Simulation summary

When Rh1 Se2 Te1 Y4 (P2/m) is calculated with r2SCAN+rVV10, the single-crystal elastic constant C46 is 18.8 GPa.

We ran r2SCAN on Rb3AcNp2O9 (P-3m1) and found that its electron density-of-states effective mass is 8.6 m0, its Nc at 300 K is 6.4e+20 cm⁻³, its separation between the lowest conduction band and the next one of the same spin is 0.00 eV, its effective hole mass for density of states calculations is 39 m0, its effective valence band density of states (300 K) is 6.1e+21 cm⁻³ and its energy offset ΔE to the next same-spin valence band is 0.36 eV.

When Ac1 Ga1 Hf1 O5 (C2/c) is calculated with HSE06, the computed energy gap is 5.54 eV.

We ran r2SCAN+U on Eu2 Mo1 O6 V1 (P-1) (remark: One compound that might be among its lowest competing phases, Eu4Mo4O11 (from the Materials Project, space group Pbam, with 76 atoms in its primitive cell), went uncalculated, so the energy above the hull may be too low) and found that its energy above the convex hull is 21 meV/atom.